Computed values

With DFT-LDA, we obtain for an ordered In0.5Ga0.25Al0.25Sb(11-20) slab in P3m1 (film 4.5 angstroms in thickness) an ionization potential (IP) of 5.2 eV.
With r2SCAN+rVV10, we obtain for ordered PtS0.5Se1.5 in Pm a N(E) within ~0.2 eV of EF of 0.076 states/eV per atom.
With SCAN, we obtain for a ScAlSb2(11-20) slab in R3m (film 4.5 angstroms in thickness) (remark: doubtful: the cells may differ in a second way, such as a distortion that only some of them made, so their differences needn't come from the stated change) a calculated minimum direct band gap of 1.231 eV.
Calculations on ordered AlAs0.25Sb0.75 in Cm with SevenNet-0 (machine-learned potential) yield a formation enthalpy of -0.2 eV per atom.
Calculations on AlSb in F-43m with HSE06@PBE yield a calculated minimum direct band gap of 2.199 eV. As measured, it has a smallest direct gap of 2.22 eV (300 K).
With DFT-LDA, we obtain for an ordered Ge0.2Si0.8(100) slab in C2/m (d_slab = 5.6 Å, hydrogen termination) an ionization potential (IP) of 5.1 eV.
With r²SCAN, we obtain for a LaSO(110) slab in Cmce (film 10.7 angstroms in thickness) a surface energy γ of 1.0 J m-2.
Calculations on Sc2Te3 in R-3m with HSE yield a calculated band gap Eg of 0.8 eV.
With WC, we obtain for silicon incorporated on the germanium sublattice (site 1 of 3) in TiFe6Ge6 in P6/mmm (x_Si = 16.7%) a N(E) within ~0.4 eV of EF of 0.862 states/eV per atom, a degree of spin polarisation around EF of -16.64 %, a total magnetization of the cell of 11.19 Bohr magnetons and a highest spin moment of any atom of 1.875 Bohr magnetons.
With GGA-PBE, we obtain for WTeMo2O12 in Imm2 (remark: doubtful: it includes the strain energy of another functional's geometry) a formation enthalpy of -1.6 eV per atom.
With HSE, we obtain for phosphorus incorporated on the sulfur sublattice in MoSSe in P-6m2 (x_P = 25%) a calculated HOMO-LUMO gap of 0.000 eV.
Calculations on a GeZrO4(010) slab in Cmmm (film 10.0 angstroms in thickness) with r²SCAN yield a surface energy γ of 1.4 J m-2.
With GGA-PBE, we obtain for an ordered In0.5Ga0.5N(100) slab in Pmn2_1 (film 6.8 angstroms in thickness) an E_vac − E_CBM of 4.6 eV.
Calculations on the (11-20) surface of Sn2GeSi in R3m (6.4 Å film, hydrogen-capped) with GGA-PBEsol yield a nucleus-to-nucleus film thickness excluding hydrogen atoms of 4.258 Å and a shortest distance between non-H atoms of 2.579 Å.
With GGA-PBEsol, we obtain for oxygen incorporated on the phosphorus sublattice in TiWCP in R3m (1 out of 7) an a-axis length of 3.123 Å, a c lattice constant of 17.51 Å, an average distance from the dopant site to its 6 nearest neighbors of 2.539 Å and a change in average atomic volume of -0.980 %.
With PET-MAD-S 1.6 (machine-learned potential), we obtain for a neutral missing indium atom (site 1 of 2) in In2GaSb3 in P3m1 (relative to the pure elements, supercell of 24 atoms) an E_f of 2.6 eV.
With GGA-PBEsol, we obtain for an AgCu2Al3O6(100) slab in C2/m (film 6.5 angstroms in thickness) a calculated minimum direct band gap of 0.287 eV.
With SevenNet-l3i5 (machine-learned potential), we obtain for the (001) surface of alpha-cristobalite SiO2 in P41212 (10.7 Å film) a surface energy γ of 1.9 J m-2. When SiO2 (amorphous) is measured, the mean surface energy is 0.26 J/m² (296 K, total surface energy (enthalpy), heat of solution).
Calculations on a ZrRuSi2(010) slab in Pmc2_1 (film 7.1 angstroms in thickness) with r²SCAN yield a workfunction of 2.9 eV.
Calculations on scandium incorporated on the vanadium sublattice in MoVS3Se in P3m1 (1 out of 4) with PBE+D3(BJ) yield a N(E) within ~0.4 eV of EF of 0.378 states/eV per atom, a total magnetization of the cell of 0.000 Bohr magnetons and a highest spin moment of any atom of 0.000 Bohr magnetons.
With r²SCAN, we obtain for an AuCuSnBi(11-20) slab in P3m1 (film 8.9 angstroms in thickness) a workfunction of 4.5 eV.
Calculations on the (100) surface of CaLi2 in I4/mmm (9.5 Å film) with GGA-PBEsol yield a N(E) within ~0.2 eV of EF of 0.828 states/eV per atom.
With PBE+D3(BJ), we obtain for CuSnO2 in P4mm a formation enthalpy of -0.8 eV per atom.
With DFT-LDA, we obtain for CoFe in Pm-3m a magnetic moment of 2.1 μB/atom. Experiment gives it a saturation moment per atom of 2.42 μB (magnetization).